Crystal; Space group; Case; lab value; Theory; Remark; me* [m_0]
HfSSe; -; isolated sheet; -; LDA; -; 0.37
La4Y2O9; R3; +1% biaxial strain in the (0001) plane, other dimensions held; -; PBE; -; 1.13
orthorhombic Cd6SeSTe4; C222, no. 21; -; -; PBE; -; 0.05
monoclinic Al2GaB3N6; Cm, no. 8; -3% uniaxial strain along [100]; -; PBEsol; -; 0.60
trigonal Ge2As2Te5; P-3m1, no. 164; -; -; rev-vdW-DF2; -; 0.08
chalcopyrite MgSiN2; I-42d; +1% uniaxial strain along [001], other dimensions held; -; PBE; -; 0.42
type-VIII clathrate Si; -; at 1 GPa; Si (Fd-3m) at ambient pressure: electron mass = 0.26 mₑ (a conductivity mass); SCC-DFTB (tight binding); -; 0.66
thortveitite (Sc2Si2O7); C2/m, no. 12; +3% biaxial strain in the (001) plane; -; PBE; -; 2.20
monoclinic Cd3SiGe2N6; C2/m, no. 12; on the lattice of Zn3SiGe2N6; -; LDA; doubtful; 0.70
TlAlH4; C2/c; -; -; PBE; -; 0.47
orthorhombic SnSi3O8; Immm, no. 71; -; -; LDA+U; -; 0.38
trigonal Mo2Se3Te; P-3m1, no. 164; -; -; r2SCAN+D3(BJ); doubtful: the gap is so narrow that the bands may be inverted; 0.69
AgSbF2Br2; Pmn21; -; -; PBE+D3(BJ); -; 0.36
cubic perovskite MgCsF3; -; -3% uniaxial strain along [111]; -; WC; -; 0.43
orthorhombic B2NP; Ima2, no. 46; -; -; PBE; -; 0.38
hexagonal WMoS4; P-6m2, no. 187; +1.6% biaxial strain in the (0001) plane, other dimensions held; -; GFN1-xTB (tight binding); doubtful: it relaxed to a cell whose proportions differ from the given one's by over 8%; 0.80
RbCuMnS2; I-4m2; +1% biaxial strain in the (100) plane, other dimensions held; -; PBEsol; -; 0.87
CdSnGe2O7; C2; -; -; LAK; -; 0.28
monoclinic Al7GaP8; Pm, no. 6; -2% uniaxial strain along [010]; -; r2SCAN; -; 0.33
monoclinic Y2GeSiO7; Cm, no. 8; -1% biaxial strain in the (001) plane; -; PBEsol; -; 0.47
MoW3S7Te; -; isolated sheet, +1.2% biaxial strain in its plane; -; PBE; -; 0.36
InGaP2; Pmn21; -; InGaP2 (alloy, F-43m): electron mass = 0.092 m_e (film, optically detected cyclotron resonance); LAK; -; 0.13
rhombohedral Ge3Si3N8; R3, no. 146; -; -; PBEsol; -; 0.36
zinc-blende BAs; -; +1.12% shear strain between [110] and [001]; -; GFN1-xTB (tight binding); doubtful; 0.35
SnGe7Se8; Cm; +1.6% biaxial strain in the (001) plane; -; r2SCAN+rVV10; doubtful: the k-points may have missed a band edge, or a crossing of bands; 0.71
trigonal Cd3Mg3SeTe5; P3m1, no. 156; +1.2% biaxial strain in the (10-10) plane; -; PBEsol; -; 0.12
orthorhombic Si2GeO6; C222, no. 21; -; -; r2SCAN; -; 0.54
orthorhombic TiHfZrSr3O9; Amm2, no. 38; -; -; PBEsol; -; 0.63
rhombohedral GaBP2; R3m, no. 160; -; -; PBE+D4; -; 0.32
trigonal CaPb2I6; P3m1, no. 156; -0.75% biaxial strain in the (0001) plane; -; LDA; -; 0.30
GeCr2SiSe6; R3; -; -; r2SCAN+rVV10; -; 0.52
orthorhombic CdAu4Na2S4; Ibam, no. 72; -; -; vdW-DF-cx; -; 0.29